Computed values

With r²SCAN+rVV10, we obtain for the (100) surface of ordered Sn0.25Ge0.75Te in Pm-3m, no. 221 a specific surface energy of 0.32 J/m2.
Calculations on the (110) surface of Al2TeS2 in Cc, no. 9 with r2SCAN meta-GGA (remark: may be polar) yield a specific surface energy of 0.31 J/m2.
Calculations on Li4Ca2MgSi2N6 in C2/m, no. 12 with r2SCAN meta-GGA yield a G of 90 GPa and an elastic modulus of 212 GPa.
With r2SCAN meta-GGA, we obtain for the (100) surface of ReNi in P4/mmm a work function φ of 4.83 eV.
With r2SCAN meta-GGA, we obtain for Mg2Pt3O8 in P6_3mc, no. 186 a G of 61 GPa and an elastic modulus of 161 GPa.
With PBEsol+DMFT at 600 K with a fixed double counting, paramagnetic, we obtain for V5Ge3B in P6_3/mcm, no. 193 a theoretical paramagnetic-phase band gap from dynamical mean-field theory of 0.0 eV, a ratio of the DMFT effective mass to the band mass of 1.30, a Sommerfeld coefficient γ per formula unit from DMFT of 21.0 mJ/(mol K²), an instantaneous on-site magnetic moment m_inst (DMFT) of 1.862 Bohr magnetons and a long-time μ_loc (DMFT) of 0.30 Bohr magnetons.
Calculations on NiMnIn2O6 in P2_1/c, no. 14 (transition: Curie) with HSE06 fit to orders yield a Curie temperature T_C in the mean-field approximation (energy-mapping method, HSE06) of 110 K, a paramagnetic Curie temperature θ_p by energy-mapping analysis with HSE06 of 103 K, a magnon band width W_mag (HSE06 fit to spin configurations) of 52 meV and a spin-wave stiffness D from HSE06 energy mapping of 43 meV Å².
Calculations on Li4Fe7O12 in P2_1, no. 4 with r²SCAN+U yield a total magnetic moment per atom of 0.00 μB per atom.
Calculations on Cu2MgSnTe4 in I-42m, no. 121 with r²SCAN+rVV10 yield a volumetric mass density of 5.49 g cm⁻³, a ΔE vs. competing phases of 28 meV per atom and a cohesive energy per atom of 3.30 eV/atom.
Calculations on NbCrGe in P-62m, no. 189 with the RPA on formation and cohesion (on r²SCAN's orbitals) yield a RPA atomization energy per atom of 5.12 eV/atom and a RPA formation energy of -0.31 eV/atom.
With r2SCAN meta-GGA, we obtain for the (001) surface of Hf2Co7 in Fmmm, no. 69 a specific surface energy of 2.39 J/m2.
With r2SCAN meta-GGA, we obtain for the (12-2) surface of ordered Ge0.3125Si0.6875 in P1, no. 1 (remark: may be polar) a specific surface energy of 1.51 J/m2.
When LaLuO3 (Pnma) is measured, the optical gap is 5.6 eV (perovskite). Calculations on orthorhombic lanthanum lutetium oxide with r2SCAN meta-GGA yield a theoretical E_g of 4.65 eV.
With r2SCAN meta-GGA, we obtain for the (032) surface of Ag2BeSiS4 in Pc, no. 7 (remark: perhaps lowered by a distortion) a specific surface energy of 0.36 J/m2.
With r2SCAN meta-GGA, we obtain for the (10-12) surface of InTi4N3 in P6_3/mmc, no. 194 a work function φ of 3.28 eV.
With r²SCAN+U, we obtain for CaMn2SnO6 in R3, no. 146 a G of 65 GPa and an elastic modulus of 170 GPa.
In experiments on Ca2NiWO6 (P21/c), the volume is 11.50 Å³/atom (diffraction). Calculations on Ca2NiWO6 in P21/c with r2SCAN meta-GGA yield a cell volume per atom of 11.4 Å³ per atom.
Calculations on Mn4N3 in I4/mmm, no. 139 with r2SCAN meta-GGA (remark: not an altermagnet) yield a current spin polarization P (maximized over direction) of 0.00 %, a maximum altermagnetic spin splitting of 0.00 eV and an average altermagnetic spin splitting of 0.000 eV.
With r2SCAN meta-GGA, we obtain for Nb4FeP in P4/mcc an incompressibility of 193 GPa.
With HSE06 hybrid DFT, we obtain for ordered CdSe0.75S0.25 in Pmn2_1, no. 31 a theoretical E_g of 1.68 eV.
Calculations on Li2Sr3Sc2O5S2 in I4/mmm, no. 139 with HSE06 hybrid DFT yield a theoretical E_g of 4.73 eV.
With r2SCAN meta-GGA, we obtain for the (20-1) surface of Fe3CoGa in Cm, no. 8 a specific surface energy of 2.00 J/m2.
With r2SCAN meta-GGA, we obtain for the (01-12) surface of Sc2V4O9 in P-3c1 a specific surface energy of 1.27 J/m2.
With r²SCAN+U, we obtain for Mn5Ti(PO4)6 in P2_1, no. 4 a G of 43 GPa and an elastic modulus of 100 GPa.
With r2SCAN meta-GGA, we obtain for SrAlSiH in P3m1, no. 156 a total magnetic moment per atom of 0.00 μB per atom.
Calculations on SrYScTe4 in Pnma with r²SCAN+rVV10 yield a G of 24 GPa and an elastic modulus of 61 GPa.
Calculations on ScFeGe in P-62m with r2SCAN meta-GGA yield a G of 73 GPa and an elastic modulus of 181 GPa.
With diffusion Monte Carlo on cohesion (with LDA's fixed nodes, against r²SCAN), we obtain for CaY2BeO5 in Pnma, no. 62 a cohesive energy correction ΔE_coh from diffusion quantum Monte Carlo of -0.04 eV/atom.
Calculations on LiRh in P-6m2 with DFT (PBEsol) yield a total magnetic moment per atom of 0.00 μB per atom.
With r2SCAN meta-GGA, we obtain for ScTiO in P4/nmm, no. 129 a total magnetic moment per atom of 0.00 μB per atom.
Calculations on Y12Al3O5 in Ia-3d, no. 230 with r2SCAN meta-GGA (remark: the magnetic order is undecided) yield a maximum on-site magnetic moment of 0.04 Bohr magnetons, a net magnetization of 0.06 T and an absolute value of the spin polarization at E_F of 26 %.
Calculations on the (201) surface of Sc2CuSi2 in P4/mbm, no. 127 with r2SCAN meta-GGA yield a specific surface energy of 1.38 J/m2.